We ran DFT-HSE06 on CaLa4Si3O13 (P63) and found that its calculated minimum vertical gap between the valence and conduction bands is 6.49 eV and its calculated SOC-corrected band gap is 6.49 eV.
We ran DFT-r2SCAN on Ti2V2C3 (C2/c) and found that its r2SCAN electron-phonon resistivity at room temperature in the lowest-resistivity direction is 32.95 μΩ-cm, its resistivity anisotropy ρ_max/ρ_min (r2SCAN) is 1.22, its ρ_ph(77 K) from Ziman's formula with r2SCAN is 2.03 μΩ-cm, its phonon-limited (1/ρ)(dρ/dT) at room temperature from r2SCAN is 0.487 % per K, its Drude relaxation time at room temperature is 17.7 fs and its ħω_p (r²SCAN) is 2.74 eV.
When cristobalite-type BAsO4 (I-4) is calculated with r²SCAN+rVV10, the modulus of rigidity is 47 GPa and the Young's modulus (Y) is 112 GPa.
When Sr2SbH (P4/nmm) is calculated with r²SCAN+rVV10, the modulus of rigidity is 30 GPa and the Young's modulus (Y) is 71 GPa.
We ran HSE06, with a core hole on BiInO2 (P21/m) (element: O) and found that its difference between the highest and lowest site-resolved oxygen 1s binding energies in HSE06 is 0.61 eV.
When Mg3HgTe4 (P-43m) is calculated with Boltzmann equation in r²SCAN+rVV10, the off-diagonal share of the lattice thermal conductivity at room temperature from r2SCAN Boltzmann transport is 3.84 %, the anisotropy factor κ_lat(max)/κ_lat(min) at room temperature from the BTE with the r2SCAN meta-GGA is 1.00, the lattice thermal conductivity along the least conductive direction at room temperature (BTE, r2SCAN) is 2.26 W/(m K), the average phonon broadening relative to mode frequency at room temperature from the BTE with the r2SCAN functional is 1.91 % and the Tr(κ_L)/3 at room temperature from DFT (r2SCAN) and the Boltzmann transport equation is 2.26 W/(m K).
When CaP (P-62m) is calculated with DFT-r2SCAN, the calculated density is 2.45 g/cm³, the E_hull (compound itself excluded from the hull) is -35 meV atom⁻¹ and the E_coh is 4.02 eV atom⁻¹.
When Zn2Sc2O5 (R3m) is calculated with DFT-r2SCAN, the mean atomic volume is 12 Å³ per atom.
When Ti5Mn7 (P-3m1) is calculated with DFT-r2SCAN, the color coordinate difference a* − b* is -2.2.
In the lab, SrGa2Te4 (I4/mcm) shows a band gap of 0.93 eV (powder, 295 K, diffuse reflectance). We ran DFT-HSE06 on SrGa2Te4 (I-4) and found that its calculated energy band gap is 2.4 eV.
When Li5AsSe4Br2 (Amm2) is calculated with r²SCAN+rVV10, the mean atomic volume is 22 Å³ per atom.
When Sr6GaN5 (P63/mcm) is calculated with DFT-HSE06, the HSE06 BTE lattice thermal conductivity κ_L in the best-conducting direction at room temperature is 4.23 W/(m K).
We ran r²SCAN+rVV10 on Sc3Se2S2 (C2/m) and found that its mean atomic volume is 21 Å³ per atom.
We ran an optimally tuned hybrid (PBE-based, with a spin-orbit correction) on AgCdInSe3 (C2221) and found that its calculated smallest vertical gap minus fundamental gap at the optimally tuned hybrid level is 0.00 eV.
We ran DFT-HSE06 on alpha-KNO3 (Pnma) and found that its calculated energy band gap is 5.1 eV.
When rock-salt SrTe is calculated with r²SCAN+rVV10, the max. principal κ_L (300 K, BTE, r2SCAN) is 11.19 W/(m K).